First-principles data

[DFT (r2SCAN)] TaNbO5 (Pmc21, #26), (010)-plane biaxial strain: +3%: electron effective mass = 0.82 m_0
[DFT-PBEsol] BaAlSi (P-6m2, #187), (0001)-plane biaxial strain: -1%: lowest zone-center optical phonon frequency (negative if imaginary) = 112.4 cm^-1
[DFT-PBE] In5GaAs6 (Cm, #8), (001)-plane biaxial strain: +2.4%: strain energy per atom = 10.32 meV/atom, direction-averaged in-plane stress σ_ip (positive for tension) = 2.350 GPa
[DFT-PBEsol] ZrTi4Nb3N8 (R3m, #160): mean density of states in a window of roughly ±0.4 eV centred on E_F = 0.408 states/eV per atom
[DFT-PBE] YAlN2 (P3m1, #156): lowest zone-center optical phonon frequency (negative if imaginary) = 59.22 cm^-1, average ε_∞ = 6.095, directionally averaged long-wavelength refractive index = 2.469, n_e − n_o = -0.108
[DFT-PBEsol] Si4GeC3 (P-43m, #215), (001)-plane biaxial strain: +3%: average volume per atom = 13.1 Å³ per atom
[DFT-PBEsol] Cu2GeTe3 (Imm2, #44), (100)-plane biaxial strain: +1%: average volume per atom = 26.5 Å³ per atom
[MACE-MPA-0 (machine-learned potential)] CsFeS2 (Immm, #71), +1% axial strain in the [010] direction: average volume per atom = 27.1 Å³ per atom; vs experimental value: unstrained CsFeS2 (Immm): volume = 28.79 Å³/atom (diffraction)